Computed values

With PBE, we obtain for GeSi3 (P2/m, no. 10) (-0.5% axial strain in the [100] direction) a calculated Eg of 0.24 eV. With PBEsol, we obtain for Zr4TiN5 (R-3m, no. 166) an average DOS within approximately ±0.2 eV of the Fermi level of 0.345 states/eV per atom. Calculations on Hf2Nb2CrN5 (I4/mmm, no. 139) with r2SCAN yield an average DOS within approximately ±0.2 eV of the Fermi level of 0.394 states/eV per atom, a degree of spin polarisation around EF of 13.96 % and a highest spin magnetic moment among all atomic sites of 2.989 μ_B. Calculations on ZrTaNb2N4 (Pmm2, no. 25) ((001) biaxial strain, ε = +2.4%) with r2SCAN yield an average DOS within approximately ±0.2 eV of the Fermi level of 0.361 states/eV per atom. With PBEsol, we obtain for Pb3ZrTi2O9 (P4mm, no. 99) ((001) biaxial strain, ε = -2%) a strain energy of 4.588 meV/atom and a half-trace of the in-plane stress tensor (compression negative) of -2.566 GPa. With r2SCAN, we obtain for rock-salt tin antimonide (+1% axial strain in the [001] direction) (remark: without LO-TO splitting) a highest phonon wavenumber at q = 0 (without LO–TO splitting) of 76 cm⁻¹. With PET-OMat-S (machine-learned potential), we obtain for Cd5SSe2Te2 (R3m, no. 160) ((0001) biaxial strain, ε = -1.5%) an atomic volume of 31.0 Å3/atom. With PBEsol, we obtain for cobalt monosilicide (Fm-3m, no. 225) an average DOS within approximately ±0.2 eV of the Fermi level of 0.714 states/eV per atom, an average vF of 4.489 10⁵ m/s and an energy relative to the P213 phase of 760.7 meV/atom. Calculations on HfTa3C4 (Pm-3m, no. 221) ((111) biaxial strain, ε = +3%) with PBE yield a lattice constant a of 4.575 Å, a volumetric mass density of 13.36 g/cc, an average nearest-neighbor distance of 2.288 Å, a shortest Hf–X distance (X in the first shell) of 2.288 Å, a first-shell Hf bond distance (max.) of 2.288 Å and an out-of-plane strain ε⊥ for the (111) orientation of -1.951 %. With r2SCAN+rVV10, we obtain for GaAsS2Se2 (Pm, no. 6) (with the lattice vectors of GaVS2Se2) a calculated Eg of 0.00 eV. Calculations on In3GaSe4 (P3m1, no. 156) ((0001) biaxial strain, ε = -2%) with PBE+D3(BJ) yield a lattice constant a of 3.887 Å, a unit-cell parameter c of 16.78 Å, a volumetric mass density of 5.522 g/cc, an average nearest-neighbor distance of 2.600 Å, a shortest Ga–X distance (X in the first shell) of 2.514 Å and a first-shell Ga bond distance (max.) of 2.622 Å. With PET-MAD-S 1.6 (machine-learned potential), we obtain for Cu4ClI3 (Cm, no. 8) a lowest q = 0 optical phonon frequency ν_opt (minus sign if imaginary) of 29.58 cm⁻¹. With GW (G0W0 from PBE), we obtain for HfZrO4 (P-4m2) (+2% uniaxial strain along [100]) a calculated Eg of 5.74 eV. With optB88-vdW, we obtain for HfSn3S8 (Cmmm) (at 1.5 GPa) an average DOS within approximately ±0.4 eV of the Fermi level of 0.480 states/eV per atom. Calculations on aluminum (Fm-3m, no. 225) with PET-OMAD-S (machine-learned potential) yield a G_Hill of 37.25 GPa, an E_VRH of 96.99 GPa, a C11 of 122.0 GPa, a C12 of 61.32 GPa and a C44 of 42.71 GPa. Experiment gives Al (Fm-3m) a shear modulus of 27 GPa (fcc), a Young's modulus of 69 GPa (293 K), a C11 of 107.3 GPa (fcc, single crystal), a C12 of 62 GPa (fcc) and a C44 of 28.5 GPa (cubic, single crystal, 298 K). Calculations on Fe2PAs (P-6m2, no. 187) with PBE yield an atomic volume of 12.9 Å3/atom. With LDA, we obtain for TiSiC2 (P3m1, no. 156) ((0001) biaxial strain, ε = +1%) an electron band mass of 0.84 mₑ. Calculations on MgCu2Se2 (P-4m2, no. 115) (+1% axial strain in the [100] direction) with HSEsol (remark: doubtful: the step to a band edge, which was taken from another method's bands, may not hold here) yield a calculated direct gap Eg,dir of 0.456 eV. Calculations on HfTi4N5 (Immm, no. 71) (shear strain of +3.6% between the [010] and [001] directions) with PBE yield an average DOS within approximately ±0.2 eV of the Fermi level of 0.419 states/eV per atom, a strain energy of 6.150 meV/atom and a shear stress of 5.417 GPa. With LDA, we obtain for In2GaP3 (Imm2, no. 44) (-0.8% axial strain in the [001] direction) a calculated Eg of 0.66 eV. With PBEsol, we obtain for WMo2N3 (P-3m1, no. 164) ((0001) biaxial strain, ε = +3%) an out-of-plane strain ε⊥ for the (0001) orientation of -1.746 %. With PBEsol, we obtain for HfSnO4 (Cmmm, no. 65) ((001) biaxial strain, ε = +0.8%) a calculated Eg of 2.22 eV. Calculations on SiGe (I-4m2, no. 119) ((001) biaxial strain, ε = -2.4%) with HSE06@PBE yield a calculated direct gap Eg,dir of 1.237 eV. Calculations on MnFe2 (Cmmm) with revPBE (remark: doubtful: it includes the strain energy of another functional's geometry) yield a formation energy per atom of 0.10 eV/atom. With PBE, we obtain for lanthanum ferrite (Imma, no. 74) (remark: doubtful: it includes the strain energy of another functional's geometry) a formation energy per atom of -2.54 eV/atom. As measured, LaFeO3 (Pnma) has a formation enthalpy of -1374 kJ/mol (298 K). Calculations on Ta3CrC2 (P63/mmc) with PBEsol yield an average DOS within approximately ±0.4 eV of the Fermi level of 0.594 states/eV per atom. Calculations on Ir3CoAl6 (P3m1) with r2SCAN (remark: doubtful: it includes the strain energy of another functional's geometry) yield a formation energy per atom of -0.75 eV/atom. Calculations on InAu2PbSn2 (R3m, no. 160) with MACE-MPA-0 (machine-learned potential) yield a formation energy per atom of -0.15 eV/atom. With SevenNet-l3i5 (machine-learned potential), we obtain for Cs2CuScCl6 (P-3m1, no. 164) ((11-20) biaxial strain, ε = -1.5%) a strain energy of 0.110 meV/atom and a half-trace of the in-plane stress tensor (compression negative) of -0.542 GPa. With TPSS, we obtain for strontium oxide (P63/mmc, no. 194) (P63/mmc before relaxation) an E − E_rocksalt of 65.41 meV/atom. With optB86b-vdW, we obtain for SnSi4Ge5 (I-4, no. 82) (+0.5% axial strain in the [001] direction) a hole conductivity effective mass (directional harmonic mean) of 0.126 mₑ. With PBE, we obtain for cesium manganese chloride (R-3m, no. 166) (+3% axial strain in the [1-100] direction) (remark: not the ground state) a calculated Eg of 1.46 eV.